How well do first-principles methods describe Rb2C3O3N3H (Cmcm)?

### Band gap
| source | value | notes |
|---|---|---|
| hybrid DFT (HSE06) | 6.02 eV | calculated |
| DFT (r2SCAN) | 5.07 eV | calculated |
| lab | 4.96 eV | optical gap, UV absorption cut-off edge |